First-principles data

PET-OMAD-S (machine-learned potential) gives InPtPd₂ (P4/mmm, tetragonal) a V/N of 15.7 Å³ per atom.
Stillinger-Weber (force field) predicts that CdZn₂SSe₂ (Cm, monoclinic) (+1% uniaxial deformation along [100]) has a V/N of 23.5 Å³ per atom.
BEEF-vdW gives B5N2P2As (I-4m2) (at 5 GPa) a V/N of 9.5 Å³ per atom.
r2SCAN+SOC predicts that InGa₂Al₃Sb₆ (P3m1, trigonal) has a V/N of 30.2 Å³ per atom.
PBEsol gives TiNbWAl (P4mm, tetragonal) a V/N of 16.1 Å³ per atom.
optPBE-vdW gives Si₅Sn (P3m1, trigonal) a V/N of 22.9 Å³ per atom.
vdW-DF3-opt1 predicts that Rh (R3̄m, rhombohedral) has a V/N of 13.7 Å³ per atom. Experimentally, Rh (Fm-3m) has a volume of 13.75 Å³/atom (diffraction).
OFR2 predicts that HfCo₂In (Fm3̄m, cubic) has a V/N of 14.6 Å³ per atom.
r2SCAN gives GeSi3 (R3m) a V/N of 20.7 Å³ per atom.
BEEF-vdW gives Pd₅Ag₂Cu (I4/mmm, tetragonal) a V/N of 16.0 Å³ per atom.
LDA predicts that ZrTiN₂O (C2/m, monoclinic) has a V/N of 11.7 Å³ per atom.
r2SCAN predicts that CaPdGa₂Ge (I4mm, tetragonal) has a V/N of 19.1 Å³ per atom.
r2SCAN gives orthorhombic ZnGeN₂ (Pna2₁, orthorhombic) (-1% uniaxial deformation along [100]) a V/N of 11.3 Å³ per atom. In experiments on unstrained ZnGeN2 (Pna21), the volume is 11.40 Å³/atom (diffraction).
r2SCAN gives IrPdCuGa (F4̄3m, cubic) a V/N of 13.5 Å³ per atom.
HSE06 gives Sc₂S₂Te (Immm, orthorhombic) a V/N of 25.1 Å³ per atom.
LDA gives BN (F-43m) (+1% biaxial strain in the (111) plane) a V/N of 5.8 Å³ per atom. As measured, unstrained BN (F-43m) has a volume of 5.91 Å³/atom (diffraction).
PBEsol gives Rb₂PdH₂ (I4/mmm, tetragonal) a V/N of 22.8 Å³ per atom.
r2SCAN+D3(BJ) gives half-Heusler LiCdSb a V/N of 24.3 Å³ per atom.
PBEsol predicts that LaZrGe (P4/nmm, tetragonal) has a V/N of 24.5 Å³ per atom.
HSE06 gives YScAu₄ (C2/m, monoclinic) a V/N of 19.6 Å³ per atom.
PBEsol predicts that In₂Ga₂NSb₃ (P3m1, trigonal) has a V/N of 26.9 Å³ per atom.
MS-PBEl gives Ag2In (Fd-3m) a V/N of 19.9 Å³ per atom.
HSEsol gives ZnSe (P6₄22, hexagonal) a V/N of 20.1 Å³ per atom. In the lab, ZnSe (F-43m) shows a volume of 22.55 Å³/atom (diffraction).
HSE06 gives In₅Sn (Cmmm, orthorhombic) a V/N of 26.8 Å³ per atom.
HSE12s gives Ti₆TaSiC₄ (P6̄m2, hexagonal) a V/N of 12.3 Å³ per atom.
r2SCAN predicts that LaFe₂Si₂ (I4/mmm, tetragonal) (remark: doubtful) has a V/N of 16.3 Å³ per atom.
r2SCAN predicts that Ag2VPO6 (C2/m) (-1% biaxial strain in the (010) plane) has a V/N of 12.0 Å³ per atom. As measured, unstrained Ag2VPO6 (C2/m) has a volume of 12.33 Å³/atom (diffraction).
HSE06 predicts that YOs₂P₂ (I4/mmm, tetragonal) has a V/N of 15.6 Å³ per atom.
HSE06 predicts that TiVC (I4̄2d, tetragonal) has a V/N of 11.7 Å³ per atom.
r2SCAN gives Pd₄Au (Immm, orthorhombic) a V/N of 15.4 Å³ per atom.
PBEsol predicts that ordered Mg₀.₅Zn₀.₅Se (R3m, rhombohedral) has a V/N of 24.2 Å³ per atom.
LDA predicts that CuAu-type CuInS₂ has a V/N of 20.1 Å³ per atom. When CuInS2 (I-42d) is measured, the volume is 21.22 Å³/atom (diffraction).